At the HSE06 level, HgCdC4N4S4 (space group I-4) (+1.5% uniaxial strain along [100]) shows a theoretical min. direct gap of 3.712 eV. In the lab, unstrained HgCdC4N4S4 (I-4) shows a band gap of 3.27 eV. According to r²SCAN+D3(BJ), Cs2SeI4 (space group I4/mmm, no. 139) (-1.2% biaxial strain in the (001) plane) has a relative permittivity ε_r (electronic contribution, averaged over directions) of 3.853 and an isotropically averaged refractive index n(λ → ∞) of 1.963.